formula & space group & system & functional & remark & result & lab value \\
\hline
orthorhombic Zr2CeCaO7 & Imma & - & MACE-MPA-0 (machine-learned potential) & - & K0 142 GPa & - \\
cubic TiSi & F-43m & at a pressure of 12 GPa & r2SCAN & - & volume per atom 21.1 Å³ per atom & - \\
La2AgZn & P4/mmm & - & SCAN & doubtful: it includes the strain energy of another functional's geometry & ΔHf -0.34 eV atom⁻¹ & - \\
SnO & - & atomically thin sheet & WC & - & harmonic average of the effective mass of holes over crystal directions 0.921 m_0 & - \\
monoclinic Ni2ZrHfSi4 & Pm & (001)-plane biaxial strain: +1.5% & LDA & - & electronic DOS in a window of about ±0.2 eV centered on the Fermi energy 0.311 states/eV per atom & - \\
ZrSiC2 & P63mc & - & PBE0 & - & theoretical direct band gap 2.221 eV & - \\
Li2Ag4ZnPb & R-3m & -2.4% biaxial strain in the (0001) plane & PBE & - & volume per atom 17.5 Å³ per atom & - \\
VSeTe & P-6m2 & - & rev-vdW-DF2 & - & electronic DOS in a window of about ±0.2 eV centered on the Fermi energy 0.687 states/eV per atom; spin polarization near the Fermi level -24.11 %; largest single-site spin moment (m_max) 0.806 μB & - \\
trigonal Ge3SSeTe & P3m1 & - & LDA & - & ΔHf -0.22 eV atom⁻¹ & - \\
monoclinic In2GeSiO7 & Cm & (010)-plane biaxial strain: -1.2% & PBE0@PBE & - & theoretical band-gap energy 4.78 eV & - \\
trigonal Zn2Mg2S3Se & P3m1 & - & MACE-MPA-0 (machine-learned potential) & - & volume per atom 22.7 Å³ per atom & - \\
wurtzite InAs & - & (0001)-plane biaxial strain: -2% & SevenNet-0 (machine-learned potential) & - & total energy per atom referenced to zero strain 5.699 meV/atom; average in-plane normal stress (+ tensile, − compressive) -1.618 GPa & - \\
B2NP & R3m & - & PBE & - & theoretical direct band gap 1.351 eV & - \\
B-Ta2O5 & C2/c & +1.5% biaxial strain in the (010) plane & r2SCAN & - & volume per atom 12.2 Å³ per atom & unstrained Ta2O5 (Pmmm): volume = 12.73 Å³/atom (diffraction) \\
CdF2 & - & atomically thin sheet, uniaxial strain εxx = +3.2%, x ∥ shortest lattice vector & PBE+D3 & - & wavenumber of the lowest-lying optical phonon at the Brillouin zone centre (negative if imaginary) 220.9 cm-1 & - \\
P-WCu2S4 & - & (001)-plane biaxial strain: -1.5% & PBE+D3(BJ) & without LO-TO splitting & maximum zone-center phonon frequency (no LO-TO splitting) 450 cm-1 & - \\
zinc blende AlAs & F-43m & (001)-plane biaxial strain: -1% & r2SCAN & - & wavenumber of the lowest-lying optical phonon at the Brillouin zone centre (negative if imaginary) 362.4 cm-1 & - \\
tetragonal ordered Sn0.5Ge0.5O2 & I-4m2 & - & r2SCAN & without LO-TO splitting & maximum zone-center phonon frequency (no LO-TO splitting) 817 cm-1 & - \\
monoclinic Ta3Hf2V3C8 & Pm & - & PBE & - & volume per atom 10.8 Å³ per atom & - \\
FePb2TaO6 & Pmna & - & LDA & not the ground state & electronic DOS in a window of about ±0.4 eV centered on the Fermi energy 0.263 states/eV per atom; spin polarization near the Fermi level -42.16 %; largest single-site spin moment (m_max) 3.204 μB & FePb2TaO6 (alloy, R3m): ordered moment = 3.08 μB (for Fe, 10 K, neutron powder diffraction) \\
cubic In2RhLi & Fm-3m & - & LDA & - & electronic DOS in a window of about ±0.2 eV centered on the Fermi energy 0.368 states/eV per atom; avg. Fermi velocity vF 9.023 10⁵ m/s & - \\
orthorhombic SnPbO3 & Amm2 & (010)-plane biaxial strain: +0.75% & r²SCAN+rVV10 & - & theoretical band-gap energy 1.46 eV & unstrained SnPbO3 (Fd-3m): band gap = 2.8 eV (powder, UV-vis diffuse reflectance) \\
tetragonal Ba8As4OH2 & I4/mmm & - & revPBE+D3(BJ) & - & electron effective mass 0.33 m_0 & - \\
hexagonal Y2Sr2CP2 & P-6m2 & - & PET-MAD-S 1.6 (machine-learned potential) & - & K0 55 GPa & - \\